DFT results

Crystal, Symmetry, System, experimental value, Method, Result
CaCuP, "P6_3/mmc, #194", -, -, r²SCAN, bulk elastic modulus 80 GPa
angelellite (Fe4O3(AsO4)2), P-1, -, "density 4.862 g/cm³ (angelellite, X-ray density from cell)", r2SCAN+U, ρ 4.77 g/cm^3; energy relative to competing phases -2 meV per atom
As2Au3Na3, "R-3m, #166", -, -, r2SCAN+rVV10, elastic shear modulus 13.8 GPa; Young's modulus E 37.3 GPa
O3PbV, "P4mm, #99", -, -, r²SCAN, formation enthalpy -2.13 eV atom⁻¹
CGa2LuMn2, "P4/mmm, #123", -, -, r²SCAN, volume 14.7 Å^3/atom
Ba2CdTe3, Pnma, -, -, r2SCAN+rVV10, ρ 5.68 g/cm^3; energy relative to competing phases -5 meV per atom; cohesive energy 3.78 eV atom⁻¹
aluminate sodalite Al6Ca4O12S, -, -, -, r²SCAN, bulk elastic modulus 95 GPa
Ba2Se3Zn, "Pnma, #62", -, -, r²SCAN, magnetization M 0.00 μB/atom
Al4Fe3Mn, "I4/mmm, #139", "double counting: fixed, bands: pbesol, kelvin: 600", -, PBEsol+DMFT at 600 K with a fixed double counting, "smaller of the magnetic-ion shares of the valence and conduction band edge states in DMFT, taken as 0 when no gap exists or a wide band sets it 0.00 %"
Y2Si2O7, Fd-3m, -, "Y2Si2O7 (keiviite, monoclinic, thortveitite group, C2/m): density 4.05 g/cm³", HSE, theoretical lowest direct bandgap 6.85 eV; ρ 5.21 g/cm^3; energy relative to competing phases 170 meV per atom
CuGa2Ti3, "Cmmm, #65", -, -, r²SCAN, largest atomic magnetic moment 0.80 μB; μ0M 0.00 T; unsigned degree of spin polarisation at EF 0.00 %; energy advantage of parallel spin alignment over the best alternative arrangement -6 meV per magnetic atom
SrRuO4, I41/a, "j: 1.24, double counting: following, bands: r2scan, kelvin: 600", -, "r2SCAN+DMFT at 600 K with J = 1.24 eV, paramagnetic", largest long-lived local moment of the paramagnet along a single axis from dynamical mean-field theory 1.59 μB; largest DMFT instantaneous local moment m_inst along the spin quantisation axis 2.19 μB
CsBaPS4, Pnma, -, -, r²SCAN, ρ 3.47 g/cm^3; energy relative to competing phases -43 meV per atom; cohesive energy 3.99 eV atom⁻¹
C6Hf5Ta, "C2/m, #12", -, -, r²SCAN, elastic shear modulus 210 GPa; Young's modulus E 498 GPa
AsHgInSe, "P-4m2, #115", -, -, r2SCAN+rVV10, bulk elastic modulus 54 GPa
NpO4Sm, "Fddd, #70", (021) surface plane, -, r²SCAN, surface formation energy 0.72 J/m^2
AsInS, "Pnma, #62", (001) surface plane, -, r2SCAN+rVV10, surface formation energy 0.21 J/m^2
N4Sc3Ta, "Cmmm, #65", -, -, "r2SCAN+DMFT at 600 K, paramagnetic", "mass renormalisation factor within DMFT 1.03; linear specific-heat coefficient γ (DMFT, per f.u.) 4.1 mJ/(mol K²); instantaneous on-site magnetic moment m_inst (DMFT) 1.506 μB; DMFT local moment m_loc on long timescales 0.06 μB; DMFT gap in the paramagnetic phase 0.0 eV"
WC-type NV, "P-6m2, #187", -, "NV (Fm-3m): bulk modulus 268 GPa (single crystal, film, Voigt-Reuss-Hill average of measured single-crystal elastic constants)", GGA-PBEsol, bulk elastic modulus 364 GPa
NNb2O5Y, "P2_1/c, #14", -, -, r²SCAN, formation enthalpy -2.89 eV atom⁻¹
B2CCe, "R-3m, #166", -, -, r²SCAN, bulk elastic modulus 156 GPa
BaS3Te, "Pnma, #62", -, -, r²SCAN, bulk elastic modulus 28 GPa
Ag6CdF12, "R-3, #148", (10-11) surface plane, -, r²SCAN, work function φ 6.58 eV
K3AlO3, C2/m, (110) surface, -, r²SCAN, surface formation energy 0.50 J/m^2